Simulation summary

| compound | symmetry | system | theory | remark | result | expt. |
|---|---|---|---|---|---|---|
| tetragonal Co2 Pd1 Sc3 | P4/mmm | (110) slab, 8.9 Å film | DFT (LDA) | - | calculated bandgap 0.0 eV | - |
| hexagonal Al3 Co1 Sn2 Zr3 | P-62m | (10-10) slab, 18.1 Å film | hybrid DFT (HSE06) | - | work function φ 3.7 eV | - |
| tetragonal La5 Sn1 Te4 | I4/m | (110) slab, 14.4 Å film | DFT (LDA) | doubtful: it includes the strain energy of another functional's geometry | surface formation energy 0.7 J/m² | - |
| tetragonal Au2 In1 | I4/mmm | copper substitutional on gold (CuAu), 1 in 18 | optPBE-vdW | - | substitution energy 0.3 eV | - |
| MgTiAuAg | F-43m | (110) surface, 4.6 Å film | DFT-PBEsol | - | calculated bandgap 0.0 eV | - |
| tetragonal Mn1 Nb1 Ru3 Ta1 | I4/mmm | - | DFT-PBEsol | - | heat of formation -0.2 eV atom⁻¹ | - |
| rhombohedral chromium triiodide | R-3 | - | vdW-DF2 | - | net spin moment 0.8 Bohr magnetons per atom | saturation moment per atom = 0.775 μB (BiI3 type) |
| hexagonal Cu3 Si2 Sr1 | P6_3/mmc | - | PET-MAD-S 1.6 (machine-learned potential) | - | elastic modulus C11 -31.77 GPa; elastic modulus C12 288.7 GPa; elastic modulus C13 38.07 GPa; elastic modulus C33 134.7 GPa; elastic modulus C44 14.24 GPa | - |
| triclinic ordered AgInSe0.75S1.25 | P1 | - | MACE-MPA-0 (machine-learned potential) | - | mean atomic volume 27 Å³/atom | - |
| D022 Pd3In | - | tungsten substitutional on palladium (WPd) (site 2 of 2), 1 in 24 | DFT-PBEsol | - | near-Fermi-level density of states (DOS, window half-width ≈ 0.4 eV) 0.545 states/eV per atom | - |
| tetragonal Br1 Cl5 Cs2 K1 Mo1 | I4mm | - | DFT (LDA) | - | direction-averaged hole mass m_h (harmonic mean) 3.074 m_0; highest spin magnetic moment among all atomic sites 2.340 Bohr magnetons | - |
| MnFe3Co | Imm2 | (100) surface, 4.8 Å film | HISS | doubtful: it includes the strain energy of another functional's geometry | surface formation energy 1.1 J/m² | - |
| BaY4In5 | P4/mmm | (101) surface, 11.1 Å film | SOGGA | doubtful | near-Fermi-level density of states (DOS, window half-width ≈ 0.2 eV) 0.896 states/eV per atom | - |
| URhSn | P-62m | - | DFT (LDA) | - | near-Fermi-level density of states (DOS, window half-width ≈ 0.4 eV) 2.081 states/eV per atom; spin polarization near the Fermi level 74.03 %; highest spin magnetic moment among all atomic sites 1.958 Bohr magnetons | ordered moment = 2.1 μB (for U, by neutron scattering) |
| tetragonal Ni1 Si2 Ti1 | P4/nmm | (101) slab, 9.8 Å film | DFT (LDA) | - | work function φ 5.0 eV | - |
| monoclinic Al4 C5 Zr2 | C2/m | cobalt substitutional on aluminum (CoAl) (site 2 of 2), 1 in 12 | r2SCAN+rVV10 | - | substitution energy 2.3 eV | - |